{"compound": "ScHf2N3", "space_group": "P-3m1", "method": "PET-MAD-S 1.6 (machine-learned potential)", "bulk modulus [GPa]": 224}
{"compound": "Ti3Mo3C4N2", "space_group": "P4mm", "method": "PBEsol", "lowest optical phonon at the zone centre (negative if imaginary) [cm⁻¹]": 101.4}
{"compound": "Na3RbAg2Bi2", "space_group": "Pm", "method": "LC-ωPBE", "elastic Debye temperature [K]": 145.7}
{"compound": "Zr3MoSi2", "space_group": "Fmm2", "method": "vdW-DF3-opt2", "volume [Å³/atom]": 17.7}
{"compound": "Li2ZnCl2Br2", "space_group": "Cmmm", "method": "PET-MAD-S 1.6 (machine-learned potential)", "remark": "without LO-TO splitting", "top optical phonon [cm-1]": 321}
{"compound": "ScTlGeBr6", "space_group": "P312", "method": "LDA", "energy of formation [eV/atom]": -1.42}
{"compound": "Co2NiGe3", "space_group": "C2/m", "method": "PBEsol", "bulk modulus [GPa]": 147}
{"compound": "HfZrCSb", "space_group": "P-6m2", "method": "PBEsol", "elastic constant C33 [GPa]": 253.5, "elastic constant C44 [GPa]": 115.7, "Poisson's ratio (Hill average)": 0.306, "longitudinal speed of sound in a polycrystal [km/s]": 4.951, "transverse speed of sound in a polycrystal [km/s]": 2.617, "elastic Debye temperature [K]": 337.3}
{"compound": "SrCaAuP", "space_group": "F-43m", "method": "r2SCAN", "hole mass (harmonic mean over directions) [m_e]": 0.160}
{"compound": "RbCsCd2As2", "space_group": "P-3m1", "method": "PBEsol", "elastic constant C44 [GPa]": 11.98, "Poisson's ratio (Hill average)": 0.242, "longitudinal speed of sound in a polycrystal [km/s]": 3.186, "transverse speed of sound in a polycrystal [km/s]": 1.860, "elastic Debye temperature [K]": 191.9}
{"compound": "A15 Ta3Au", "space_group": "Pm-3n", "method": "optB88-vdW", "volume [Å³/atom]": 17.9, "measured": "volume = 17.78 Å³/atom (diffraction)"}
{"compound": "Mg2SeTe", "space_group": "R-3m", "system": "+1% uniaxial strain along [1-100]", "method": "r2SCAN", "remark": "without LO-TO splitting", "top optical phonon [cm-1]": 306}
{"compound": "InGa4P3As2", "space_group": "I-4m2", "method": "LDA", "transverse speed of sound in a polycrystal [km/s]": 3.056, "elastic Debye temperature [K]": 362.8}
{"compound": "Ba3GeS4O", "space_group": "R3m", "method": "MACE-MPA-0 (machine-learned potential)", "shear modulus (Hill average) [GPa]": 15.97, "Young's modulus (Hill average) [GPa]": 42.60, "highest zone-centre vibration of the computed cell [cm⁻¹]": 640.2, "energy of mixing from Ba3GeO5 and Ba3GeS5 in the P-43m structure [meV/atom]": -2.320, "Poisson's ratio (Hill average)": 0.334, "longitudinal speed of sound in a polycrystal [km/s]": 4.025}
{"compound": "LuCuSi", "space_group": "P63mc", "system": "+1% biaxial strain in the (0001) plane", "method": "PET-OMat-S (machine-learned potential)", "remark": "without LO-TO splitting", "top optical phonon [cm-1]": 313}
{"compound": "LuAlBr6", "space_group": "C2", "method": "HSE06+D3", "highest zone-centre vibration of the computed cell [cm⁻¹]": 303.5}
{"compound": "In2AlN2P", "space_group": "P3m1", "method": "PET-OMat-S (machine-learned potential)", "bulk modulus [GPa]": 98}
{"compound": "delafossite silver aluminum oxide", "space_group": "R-3m", "system": "-0.5% biaxial strain in the (0001) plane", "method": "r2SCAN", "energy relative to the unstrained cell [meV/atom]": 0.785, "mean in-plane stress, positive in tension [GPa]": -2.014}
{"compound": "hexagonal gadolinium(III) oxide", "system": "-3.6% biaxial strain in the (10-10) plane", "method": "rigid-ion Morse (force field)", "lowest optical phonon at the zone centre (negative if imaginary) [cm⁻¹]": 86.96}
{"compound": "AlB2P3", "space_group": "P3m1", "method": "HSE06", "remark": "doubtful", "calculated smallest direct gap [eV]": 1.583}
{"compound": "Ba3MoO6", "space_group": "C2/m", "method": "HISS+SOC", "transverse speed of sound in a polycrystal [km/s]": 1.996, "elastic Debye temperature [K]": 263.6}
{"compound": "HfZr3B4", "space_group": "Cm", "method": "SG4", "calculated band gap [eV]": 0.00}
{"compound": "CuNi5B6", "space_group": "Cm", "method": "r2SCAN", "lowest optical phonon at the zone centre (negative if imaginary) [cm⁻¹]": 157.1}
{"compound": "IrRh", "space_group": "P-6m2", "method": "PET-OMAD-S (machine-learned potential)", "shear modulus (Hill average) [GPa]": 158.7, "Young's modulus (Hill average) [GPa]": 410.6, "elastic constant C11 [GPa]": 596.0, "elastic constant C12 [GPa]": 188.2, "elastic constant C13 [GPa]": 220.5, "elastic constant C33 [GPa]": 535.8}
{"compound": "FeNi3", "space_group": "I4/mmm", "system": "on the lattice of FePd3", "method": "PBEsol", "remark": "without LO-TO splitting", "top optical phonon [cm-1]": 132}
{"compound": "Heusler ScPd2In", "space_group": "Fm-3m", "method": "PBEsol", "lowest optical phonon at the zone centre (negative if imaginary) [cm⁻¹]": 96.74}
{"compound": "gamma-silicon nitride", "space_group": "Fd-3m", "system": "+4.5% uniaxial strain along [111]", "method": "LAK", "energy relative to the unstrained cell [meV/atom]": 38.48, "uniaxial stress, positive in tension [GPa]": 32.28}
{"compound": "GeSi3", "space_group": "R3m", "system": "+1.6% biaxial strain in the (0001) plane", "method": "PBEsol on HSE06 bands with spin–orbit coupling", "remark": "doubtful", "electron mobility at 300 K (mean over directions) [cm²/(V s)]": 803.1, "electron mobility at 300 K (in the strained plane, on average) [cm²/(V s)]": 891.9, "electron mobility at 300 K (normal to the strained plane) [cm²/(V s)]": 625.4, "hole mobility at 300 K (mean over directions) [cm²/(V s)]": 1855, "hole mobility at 300 K (in the strained plane, on average) [cm²/(V s)]": 686.3, "hole mobility at 300 K (normal to the strained plane) [cm²/(V s)]": 4193}
{"compound": "Sr2TiSnO6", "space_group": "I4/m", "method": "WC", "calculated smallest direct gap [eV]": 3.107}
{"compound": "Ag2Zn3", "space_group": "R-3m", "method": "r2SCAN", "density of states within about 0.2 eV of the Fermi level [states/eV per atom]": 0.215}
{"compound": "Rb2VCl3F", "space_group": "Immm", "system": "+2.4% uniaxial strain along [001], other dimensions held", "method": "HSE06", "remark": "not the ground state; without LO-TO splitting", "top optical phonon [cm-1]": 339}
{"compound": "InGa2Al3P6", "space_group": "P-4m2", "system": "at 0.5 GPa", "method": "r2SCAN", "remark": "without LO-TO splitting", "top optical phonon [cm-1]": 471}